Calculated properties

PBE run on orthorhombic PtNiSi2 in Pmc21, no. 26 finished: average volume per atom = 13.9 Å^3/atom
r2SCAN run on Mg3Sb2As2P2 in Cmm2 finished: cell parameter a = 8.706 Å, b-axis lattice constant = 8.860 Å, lattice constant c = 6.234 Å, mass per unit volume = 3.648 g/cm^3, avg. NN distance r_NN = 2.653 Å, shortest As–neighbor distance in the first coordination shell = 2.688 Å
r2SCAN run on AuCuAl in P3m1, at 9 GPa finished: DOS near E_F (about ±0.2 eV) = 0.273 states/eV per atom, mean Fermi velocity ⟨v_F⟩ = 9.477 10⁵ m/s
PET-OMat-S (machine-learned potential) run on half-Heusler niobium iron antimonide, +1.5% uniaxial strain along [001] finished: average volume per atom = 17.8 Å^3/atom
PBEsol run on monoclinic CdFeSe2 in Cm, no. 8, +3% shear strain between [001] and [010] finished: net magnetic moment μ = 0.00 μ_B/atom
MACE-MPA-0 (machine-learned potential) run on CaPbZr2O6 in Amm2 (remark: without LO-TO splitting) finished: top zone-centre optical mode = 724 1/cm
LDA run on CoMnAs2 in Pmn21 finished: theoretical E_gap = 0.00 eV
PET-OMAD-S (machine-learned potential) run on hexagonal Hf3Nb2Al3 in P63/mcm, no. 193 finished: average volume per atom = 18.5 Å^3/atom
WC run on tetragonal TaNbO5 in I4mm, no. 107, at 4 GPa (remark: doubtful) finished: hole effective mass (harmonic mean over directions) = 1.456 mₑ
GFN1-xTB (tight binding) run on Ga2AlAs3 in Cm, Cm order with 50% unlike pairs finished: average volume per atom = 23.2 Å^3/atom
PBE+U run on monoclinic lithium gadolinium molybdate in P2/c, no. 13 finished: cell parameter a = 5.035 Å, b-axis lattice constant = 6.036 Å, lattice constant c = 11.00 Å, cell angle beta (conventional cell) = 113.3 degrees
GW (G0W0@PBE) run on hexagonal CsInO2 in P63/mmc, no. 194, at 4 GPa finished: theoretical E_gap = 3.59 eV
r2SCAN run on orthorhombic SnHgSTe in Pmm2, no. 25 finished: DOS near E_F (about ±0.2 eV) = 0.158 states/eV per atom, mean Fermi velocity ⟨v_F⟩ = 5.896 10⁵ m/s
PET-OMat-S (machine-learned potential) run on orthorhombic Ga3AlAs4 in Amm2, no. 38, at 6 GPa finished: lowest zone-center optical phonon frequency (negative if imaginary) = 45.01 1/cm
PW91 run on monoclinic MoIrGe2 in P21, no. 4, -2.4% biaxial strain in the (001) plane finished: DOS near E_F (about ±0.2 eV) = 0.596 states/eV per atom
LDA+SOC run on trigonal sodium tetrachloroindate in P3m1, no. 156 finished: ΔH_f = -1.22 eV per atom
PBE run on rhombohedral Ga5As2Sb3 in R3m, no. 160, +3% uniaxial strain along [0001], other dimensions held finished: avg. NN distance r_NN = 2.607 Å, shortest As–neighbor distance in the first coordination shell = 2.529 Å, d_max from As to its first coordination shell = 2.592 Å
rev-vdW-DF2 run on 1T-chromium disulfide, +2.4% uniaxial strain along [1-100] finished: DOS near E_F (about ±0.2 eV) = 0.671 states/eV per atom, mean Fermi velocity ⟨v_F⟩ = 2.676 10⁵ m/s, spin polarisation of the electronic states near the Fermi level = 85.07 %, maximum site-projected spin moment = 2.321 μB, energy difference ΔE with respect to the unstrained lattice = 3.218 meV per atom, uniaxial stress σ (positive in tension) = 2.454 GPa
LDA run on tetragonal Sn2SiO2 in I-4m2, no. 119 finished: average volume per atom = 18.4 Å^3/atom
PBE run on trigonal Pb6S5Se in P-3m1, no. 164, +2.4% biaxial strain in the (0001) plane finished: energy difference ΔE with respect to the unstrained lattice = 7.362 meV per atom, mean in-plane normal stress in the tension-positive convention = 1.765 GPa
HSE06@PBE run on hexagonal silicon carbide in P-6m2, no. 187 finished: theoretical direct band gap = 3.757 eV [experiment: SiC (cubic, F-43m): smallest direct gap = 6.0 eV (300 K)]
PBE run on cubic SrTiO3 in Pm-3m finished: Poisson's ratio (Voigt–Reuss–Hill average) = 0.236, longitudinal sound velocity v_l (polycrystalline) = 7.949 km s⁻¹, speed of sound (shear waves, polycrystal) = 4.673 km s⁻¹, θ_D from the mean sound velocity = 669.0 K [experiment: Poisson's ratio = 0.23, longitudinal speed of sound = 8.029 km/s (perovskite, 298 K, Hill average of single-crystal elastic constants, ultrasonic pulse), transverse speed of sound = 4.778 km/s (perovskite, 298 K, Hill average of single-crystal elastic constants, ultrasonic pulse), Debye temperature = 515 K (from heat capacity below 9 K, on a single crystal)]
PBE run on orthorhombic W3CrO12 in Pmm2, no. 25 (remark: doubtful: it includes the strain energy of another functional's geometry) finished: ΔH_f = -1.90 eV per atom
PBE run on hexagonal gallium phosphide, +1.6% biaxial strain in the (10-10) plane finished: lattice constant c = 6.496 Å, mass per unit volume = 3.917 g/cm^3, avg. NN distance r_NN = 2.386 Å, shortest Ga–neighbor distance in the first coordination shell = 2.386 Å, d_max from Ga to its first coordination shell = 2.422 Å, ε_zz (z normal to the (10-10) plane) = -0.774 % [experiment: GaP (P63mc): a = 3.842, c = 6.335 Å (nanostructure, synchrotron X-ray diffraction); unstrained GaP (zincblende, F-43m): density = 4.13 g/cm³ (300 K)]
rigid-ion Morse (force field) run on monoclinic Mg3Zn5O8 in Pm, no. 6, -1% uniaxial strain along [001] finished: average volume per atom = 11.8 Å^3/atom
PBE run on Zr3Si5C8 in P3m1 finished: cell parameter a = 3.260 Å, lattice constant c = 22.03 Å, mass per unit volume = 4.179 g/cm^3, avg. NN distance r_NN = 1.954 Å, shortest C–neighbor distance in the first coordination shell = 1.864 Å, d_max from C to its first coordination shell = 2.116 Å
SevenNet-0 (machine-learned potential) run on tetragonal ZrV2N3 in I4/mmm, no. 139 finished: average volume per atom = 10.1 Å^3/atom
PET-MAD-S 1.6+D3(BJ) (machine-learned potential) run on TiSnSe4 in P3m1, +1.5% uniaxial strain along [0001] finished: lowest zone-center optical phonon frequency (negative if imaginary) = 19.21 1/cm
PBE+D3(BJ) run on monoclinic HfPtS2Se2 in Pm, no. 6, -3% uniaxial strain along [010] finished: lowest zone-center optical phonon frequency (negative if imaginary) = 77.92 1/cm
SevenNet-l3i5 (machine-learned potential) run on orthorhombic ZnGaAlO4 in Imma, no. 74, -2.4% biaxial strain in the (001) plane finished: energy difference ΔE with respect to the unstrained lattice = 8.631 meV per atom, mean in-plane normal stress in the tension-positive convention = -5.754 GPa
MACE-MPA-0 (machine-learned potential) run on ilmenite CdSnO3 in R-3, -1% biaxial strain in the (0001) plane finished: average volume per atom = 13.4 Å^3/atom
SevenNet-l3i5 (machine-learned potential) run on Na2SeO in P63mc (remark: without LO-TO splitting) finished: top zone-centre optical mode = 568 1/cm